Within DFT (PBE), Mn24Co4Al (space group I-43m) is found to have a largest spin moment on one atom of 1.030 μB.

Within PET-OMAD-S (machine-learned potential), ordered InAs0.25Sb0.75 (space group P-4m2) (at 3 GPa) is found to have a volume of 31 Å³/atom.

PbSi4C3Ge2 (space group R3m) was studied in rev-vdW-DF2, where its volume equals 15 Å³/atom.

Within PET-OMat-S (machine-learned potential), ordered Sn0.25Si0.25Ge0.5 (space group Cm) is found to have an energy of formation of 0.1 eV/atom.

Within r2SCAN meta-GGA, Al2 Ga1 (space group P-3m1) (+1.5% uniaxial strain along [0001]) is found to have a volume of 17 Å³/atom.

Within MACE-MPA-0 (machine-learned potential), ordered Sr0.5Ca0.5ZrO3 (space group Pmm2) is found to have an energy of formation of -3.3 eV/atom.

Al1 B5 P6 (space group Amm2) (at 0.5 GPa) was studied in GFN1-xTB (tight binding), where its volume equals 17 Å³/atom.

Within PET-OMat-S (machine-learned potential), Sn2 V1 (space group P6422) (+2.4% uniaxial strain along [0001]) is found to have a volume of 20 Å³/atom. In experiments on unstrained Sn2 V1 (Fddd), the volume is 20.24 Å³/atom (diffraction).

N4 Nb2 Ta1 Zr1 (space group P3m1) (-2.4% biaxial strain in the (0001) plane) was studied in LAK, where its density of states within about 0.2 eV of the Fermi level equals 0.199 states/eV per atom.

Within DFT-LDA, C1 N3 Ti4 (space group Pmmm) is found to have a lowest optical phonon at the zone centre (negative if imaginary) of 191.7 cm⁻¹.

As1 Ba1 Ni1 O6 Sr1 (space group P4/nmm) was studied in PBE+U (remark: doubtful: it includes the strain energy of another functional's geometry), where its energy relative to the F-43m order equals -9.359 meV/atom.

Within revTPSS, LaScNiO4 (space group I4mm) (at 6 GPa) is found to have a net moment of 0.1 μB/atom.

Within GLLB-SC, Al2 As3 Ga1 (space group P3m1) (on the lattice of GaAl2P3) is found to have a calculated band gap of 2.1 eV.

Within DFT (PBE), O3 Pb1 Si1 (space group Pm-3m) (+1.6% biaxial strain in the (111) plane) is found to have a volume of 11 Å³/atom. As measured, unstrained O3 Pb1 Si1 (P2/c) has a volume of 14.93 Å³/atom (diffraction).

Within DFT (PBEsol), w-BN (space group P63mc) (-0.8% biaxial strain in the (11-20) plane) is found to have a lattice constant a of 2.528 Å, a lattice constant c of 4.172 Å, a density of 3.551 g/cm³, a mean distance to the nearest neighbour of 1.549 Å, a shortest distance from N to its first shell of neighbours of 1.549 Å and a longest distance from N to its first shell of neighbours of 1.562 Å. In experiments on unstrained BN (w-BN, P63mc), a = 2.55, c = 4.213 Å (298 K, X-ray structural analysis). In experiments on unstrained BN (wurtzite, P63mc), the density is 3.48 g/cm³ (300 K).

WMo3S6Se2 (space group Cm) (+3% biaxial strain in the (100) plane) was studied in PET-OMAD-S+D3(BJ) (machine-learned potential), where its energy relative to the unstrained cell equals 25.31 meV/atom and its mean in-plane stress, positive in tension equals 7.668 GPa.